DFT results

DFT-r2SCAN gives Zn2SiO4 phase II a computed band gap of 3.37 eV. In the lab, Zn2SiO4 (willemite, R-3) shows a band gap of 5.4 eV.
revPBE gives Au2Cl3 [R-3c] (cell parameters taken from Li2Cl3) a computed band gap of 0.00 eV.
DFT-r2SCAN gives a 2D form of BiSbSe3 (-1% in-plane biaxial strain) a computed band gap of 1.00 eV.
HSE06@PBE predicts that Li2TaNbO6 [R-3] (biaxially strained by -2% in the (10-10) plane) has a computed band gap of 4.75 eV.
PBEsol+D3(BJ) predicts that Zn2SnGeO6 [R3] (+3% uniaxial strain along [0001], other dimensions held) has a computed band gap of 1.11 eV.
DFT-r2SCAN gives FeCoPt2B4 [Pm] (cell parameters taken from FeCoNi2B4) a computed band gap of 0.00 eV.
DFT-PBE gives Mo3IrO8 [R-3] (biaxially strained by -2.4% in the (0001) plane, cell otherwise fixed) a computed band gap of 0.00 eV.
HSEsol predicts that C [Fd-3m] has a computed band gap of 5.20 eV. In experiments on it, the band gap is 5.47 eV (diamond, 300 K).
DFT-r2SCAN gives geikielite (MgTiO3) [R-3] a computed band gap of 4.03 eV. Measurements on it find a band gap of 3.7 eV (geikielite).
DFT-r2SCAN predicts that NaLi3H8N4 [C2] (at 3 GPa) has a computed band gap of 3.57 eV.
r²SCAN+rVV10 gives W2S3Te [P3m1] a computed band gap of 0.55 eV.
DFT-PBE gives Si3C [R3m] a computed band gap of 0.00 eV.
PBE0@PBE gives SiGe [Pmm2] a computed band gap of 1.58 eV. Measurements on Si0.5Ge0.5 (alloy, amorphous) find an optical gap of 1.43 eV (film, hydrogenated a-Si,Ge:H, about 50 at.% Ge, magnetron sputtered, Tauc plot).
PBE+D3(BJ) predicts that ScGaS3 [P3m1] (pressurized to 1.5 GPa) has a computed band gap of 1.39 eV.
HSE06@PBE gives a 2D form of SnSiS2Se2 (-1.2% in-plane biaxial strain) a computed band gap of 0.80 eV.
HSE06@PBE predicts that WMoS4 [P-6m2] (biaxially strained by -1.5% in the (0001) plane) has a computed band gap of 1.32 eV. In experiments on unstrained WMoS4 (alloy, P63/mmc), the band gap is 1.4 eV (photoluminescence at ambient conditions).